Computed values

formula	space group	system	expt.	method	remark	result
IrRu₂CoSc₂	No. 12	-	-	r2SCAN	-	density 9.602 g/cm³; mean distance to the nearest neighbour 2.631 Å; lattice constant a 8.696 Å; lattice constant b 4.998 Å; lattice constant c 5.038 Å; β of the conventional cell 120.9 °
InAuIrZr	No. 216	-	-	optB86b-vdW	-	density of states within about 0.2 eV of the Fermi level 0.636 states/eV per atom; mean Fermi velocity 4.709 10⁵ m/s
orthorhombic perovskite MgGeO₃	-	-	MgGeO3 (C2/c): volume = 10.88 Å³/atom (293 K, diffraction)	PBEsol	-	volume 9.3 Å³ per atom
NbGe₂	No. 139	-	-	HISS	without LO-TO splitting	top optical phonon 228 cm⁻¹
Al₅MoTi₂	No. 139	-	-	PET-OMAD-S (machine-learned potential)	-	shear modulus (Hill average) 39.21 GPa; Young's modulus (Hill average) 106.8 GPa; elastic constant C11 138.2 GPa; elastic constant C12 133.2 GPa; elastic constant C13 110.1 GPa; elastic constant C33 176.4 GPa
Al₇Rh	No. 123	-	-	PBEsol	-	lowest optical phonon at the zone centre (negative if imaginary) 78.65 cm⁻¹; resistivity from phonons at 300 K (in the basal plane) 6.596 μΩ cm; resistivity from phonons at 300 K (along c) 12.00 μΩ cm; electron-phonon coupling constant λ 0.398; electrons' mean free path at 300 K 12.10 nm
CuBaAs₂	No. 63	ε_biax = -0.5% in the (001) plane	-	r2SCAN	-	lattice constant a 4.687 Å; lattice constant b 16.97 Å; lattice constant c 4.568 Å; density 6.413 g/cm³; mean distance to the nearest neighbour 2.737 Å; shortest distance from Cu to its first shell of neighbours 2.523 Å
Th₃Se₃H₃IBr₂	No. 8	-	-	rVV10	-	volume 25.4 Å³ per atom
sphalerite-type CdTe	-	under uniaxial strain of +1.6% in the [110] direction, other dimensions fixed	unstrained CdTe (sphalerite, F-43m): band gap = 1.5 eV (at Γ)	HSE06	-	theoretical band gap 1.42 eV
TiMn₂Mg₂	No. 139	-	-	WC	doubtful	net moment 0.96 μB per atom
MgZn2SeTe2	Imm2	+2.25% shear strain between [100] and [010]	-	r2SCAN	without LO-TO splitting	top optical phonon 272 cm⁻¹
AlGaAsN	No. 160	-	-	PBEsol	-	density of states within about 0.2 eV of the Fermi level 0.107 states/eV per atom
Cu₂ScCaGe₂	No. 164	-	-	MACE-MPA-0 (machine-learned potential)	-	shear modulus (Hill average) 44.85 GPa; Young's modulus (Hill average) 110.1 GPa; elastic constant C11 169.8 GPa; elastic constant C12 45.22 GPa; elastic constant C13 33.51 GPa; elastic constant C33 82.57 GPa
LaBa₃	No. 123	-	-	PBEsol	-	Poisson's ratio (Hill average) 0.239; longitudinal speed of sound in a polycrystal 2.199 km/s; transverse speed of sound in a polycrystal 1.288 km/s; elastic Debye temperature 115.5 K
Mg₂GeO₄	No. 227	ε_[001] = -1.5%, uniaxial	Mg2GeO4 (spinel, Fd-3m): optical gap = 5.1 eV (film, spectroscopic ellipsometry)	GW (G0W0@HSE06)	-	theoretical smallest direct gap 6.737 eV
Ge5Pb3C6	Cm	-	-	HISS	-	density of states within about 0.4 eV of the Fermi level 0.150 states/eV per atom
Zn₂NiCoZr₂Sc₂	No. 107	-	-	r2SCAN	doubtful: the average over energy may be far from the value at the Fermi level itself, and can even change the other way	density of states within about 0.2 eV of the Fermi level 0.752 states/eV per atom
Cu₈NiCo	No. 10	-	-	HSE06	-	net moment 0.30 μB per atom
CdI2-type HfSe₂	-	-	a = 3.741 Å (CdI2 type), density = 7.46 g/cm³	r²SCAN+D3(BJ)	-	lattice constant a 3.744 Å; lattice constant c 6.199 Å; density 7.425 g/cm³; mean distance to the nearest neighbour 2.662 Å; shortest distance from Se to its first shell of neighbours 2.662 Å; longest distance from Se to its first shell of neighbours 2.662 Å
HgMgTe₂	No. 38	-	-	HSE06	-	density 5.713 g/cm³; mean distance to the nearest neighbour 2.817 Å; lattice constant a 4.632 Å; lattice constant b 9.258 Å; lattice constant c 13.02 Å; mean distance from Hg to its 6 nearest neighbours 3.006 Å
Al₄Sc₃Ge₂	No. 189	at the lattice parameters of Y₃Al₄Ge₂	-	HSE06	-	theoretical band gap 0.00 eV
BiNbO₅	No. 85	-	-	PBEsol	without LO-TO splitting	top optical phonon 767 cm⁻¹
W₄Zn₃CdO₁₆	No. 3	at the lattice parameters of MgZn₃W₄O₁₆	-	r2SCAN	without LO-TO splitting	top optical phonon 923 cm⁻¹
H₂Sb₂ZrO₆	No. 164	-	-	OFR2	-	mean electron mass 0.59 electron masses